Computed values

At the MACE-MPA-0 (machine-learned potential) level, Ni1 O4 Y2 (space group I4/mmm, No. 139) shows a lowest ω_opt(Γ) (< 0 if imaginary) of 110.9 1/cm.
At the DFT-PBEsol level, Cl4 Cu2 Hg1 (space group I4̄2m, No. 121) shows a bulk modulus B0 of 19 GPa.
At the DFT-PBE level, GeBiInTe4 (space group I-4m2) shows a ΔHf of -0.1 eV atom⁻¹.
According to DFT-PBEsol, ordered W₀.₅Mo₀.₅O₃ (space group P2₁, No. 4) (+0.75% uniaxial strain along [100]) (remark: doubtful: the cells may differ in a second way, such as a distortion that only some of them made, so their differences needn't come from the stated change) has a reciprocal of the direction-averaged inverse hole effective mass of 1.647 m_0 and an E_strain of 0.174 meV/atom.
According to DFT-PBE, Ba1 O6 Sn1 Sr1 Ti1 (space group Pmm2, No. 25) (remark: doubtful: it includes the strain energy of another functional's geometry) has a ΔHf of -2.6 eV atom⁻¹.
In the lab, HfSiO4 (I41/amd) shows a volume of 10.73 Å³/atom (diffraction). According to DFT-r2SCAN, hafnium orthosilicate (space group Cmmm, No. 65) has a volume per atom of 10 Å³/atom.
According to AM05, C15 ZrV₂ (space group Fd3̄m, No. 227) (-3.6% biaxial strain in the (001) plane) has a DOS near EF (about ±0.2 eV) of 1.740 states/eV per atom, an E_strain of 12.39 meV/atom and an average in-plane stress (tensile positive) of -4.617 GPa.
Experiment gives unstrained CuGaO2 (rhombohedral delafossite, R-3m) a highest zone-centre phonon of 729 cm⁻¹ (Raman spectroscopy). At the MACE-MPA-0+D3(BJ) (machine-learned potential) level, 2H delafossite copper gallium oxide (+1.6% biaxial strain in the (0001) plane) (remark: without LO-TO splitting) shows an ω_max(Γ) of 680 1/cm.
At the DFT-r2SCAN level, TiSiO4 (space group I-4) (remark: doubtful) shows a reciprocal of the direction-averaged inverse hole effective mass of 1.664 m_0.
According to DFT-PBE, Ge1 Hf1 O8 Si2 (space group P2/m, No. 10) has a ΔHf of -2.5 eV atom⁻¹.
At the DFT-PBEsol level, Sr2WMoO6 (space group Fm-3m) (remark: doubtful) shows a Poisson's ratio νH in the Hill approximation of 0.322, a longitudinal wave velocity of the polycrystalline aggregate of 6.474 km/s, a polycrystalline shear wave velocity of 3.320 km/s and a θD from the mean sound velocity of 478.1 K.
At the DFT-PBE level, Ba1 O6 Sr1 Ti1 Zr1 (space group Pmmm, No. 47) (at 6 GPa) shows a volume per atom of 13 Å³/atom.
At the DFT-PBEsol level, ZrNbSi2 (space group Pmmm) (at 10 GPa) (remark: without LO-TO splitting) shows an ω_max(Γ) of 420 1/cm.
At the DFT-PBEsol level, Fe3GaB (space group Pm-3m) (spins ferromagnetic) shows a volume per atom of 11 Å³/atom.
In experiments on RbI (cubic, Fm-3m), the density is 3.55 g/cm³ (298 K). At the DFT-PBEsol level, B2 rubidium iodide shows a ρ of 4.275 g/cm³, an average distance from each atom to its closest neighbor of 3.770 Å, a unit cell dimension a of 4.353 Å and an average distance from the Rb site to its 8 nearest neighbors of 3.770 Å.
According to DFT (LDA), Ge1 Pb1 S6 Si1 (space group P2, No. 3) (remark: doubtful: it relaxed to a cell whose proportions differ from the given one's by over 8%) has a volume per atom of 30 Å³/atom.
Measurements on CdTe (F-43m) find a shear modulus of 14.2 GPa, a Young's modulus of 36.52 GPa (cubic), a C11 of 56.2 GPa (zinc blende, 77 K), a C12 of 36.8 GPa (cubic, single crystal) and a C44 of 20.4 GPa (cubic). According to SevenNet-l3i5 (machine-learned potential), cadmium telluride has a shear modulus (VRH average) of 11.60 GPa, a polycrystalline Young's modulus (Hill) of 31.39 GPa, a single-crystal elastic constant C11 of 44.73 GPa, a single-crystal elastic constant C12 of 31.14 GPa and a single-crystal elastic constant C44 of 16.59 GPa.
At the DFT (LDA) level, ordered GaTe₀.₅Se₀.₅ (space group P6̄m2, No. 187) shows a volume per atom of 26 Å³/atom.
Measurements on LiH (Fm-3m) find a = 4.08 Å (NaCl type, 298 K) and a density of 783 kg/m³ (298 K, 7Li isotope). According to DFT-PBE, LiH (space group Fm-3m) has a unit cell dimension a of 3.998 Å, a ρ of 0.826 g/cm³, an average distance from each atom to its closest neighbor of 1.999 Å, a minimum first-shell distance around H of 1.999 Å and a maximum first-shell bond length around hydrogen of 1.999 Å.
According to DFT (LDA), O6 Pb1 Ru1 Sr2 (space group I4/m, No. 87) (on the lattice of Sr2RuSnO6) has a calculated electronic band gap of 0.0 eV.
At the DFT-PBEsol level, B1 Ga1 In6 N8 (space group P4̄2m, No. 111) shows a volume per atom of 13 Å³/atom.
At the DFT-PBE level, Cl2 K1 P1 Pb2 (space group P6̄m2, No. 187) (at 8 GPa) (remark: without LO-TO splitting) shows an ω_max(Γ) of 275 1/cm.
At the GFN1-xTB (tight binding) level, tungsten triselenide (space group P4/ncc, No. 130) (-3% biaxial strain in the (001) plane) shows a reciprocal of the direction-averaged inverse hole effective mass of 1.160 m_0, an E_strain of 14.84 meV/atom and an average in-plane stress (tensile positive) of -3.059 GPa.
At the DFT-PBEsol level, W3MoO12 (space group P4mm) (-0.75% biaxial strain in the (001) plane) shows a volume per atom of 14 Å³/atom.
Experiment gives unstrained Ni0.75Pt0.25 (alloy) a saturation moment per atom of 0.44 μB. At the DFT-PBEsol level, Ni3 Pt1 (space group Pmmm, No. 47) (+1.6% uniaxial strain along [010]) shows a net spin moment of 0.6 Bohr magnetons per atom.
At the PBE+D3(BJ) level, WS2 (space group P63/mmc) (+2% uniaxial strain along [11-20], other dimensions held) shows an average distance from each atom to its closest neighbor of 2.405 Å, a minimum first-shell distance around W of 2.405 Å and a maximum first-shell bond length around tungsten of 2.419 Å.
According to DFT-PBE, ScInN2 (space group P4/mmm) has a single-crystal elastic constant C33 of 275.9 GPa, a single-crystal elastic constant C44 of 125.7 GPa, a Poisson's ratio νH in the Hill approximation of 0.240, a longitudinal wave velocity of the polycrystalline aggregate of 7.185 km/s, a polycrystalline shear wave velocity of 4.201 km/s and a θD from the mean sound velocity of 600.2 K.
At the DFT-PBE level, Cr1 N3 Nb1 Ti1 (space group P3m1, No. 156) shows a net spin moment of 0.4 Bohr magnetons per atom.
At the PW91 level, FeNiSn2 (space group P6/mmm) (remark: doubtful: it includes the strain energy of another functional's geometry) shows a ΔHf of 0.0 eV atom⁻¹.
According to DFT (LDA), an ultrathin sheet of Al1 As2 B1 (remark: without LO-TO splitting) has an ω_max(Γ) of 779 1/cm.
According to PET-MAD-S 1.6 (machine-learned potential), Cs1 F6 Hf1 Rb1 (space group P3m1, No. 156) has a bulk modulus B0 of 27 GPa.
In the lab, Co (Fm-3m) shows a density of 8.7 g/cm³ (β, fcc (A1), 291 K). According to DFT-PBEsol, β-cobalt (remark: doubtful) has a ρ of 9.400 g/cm³.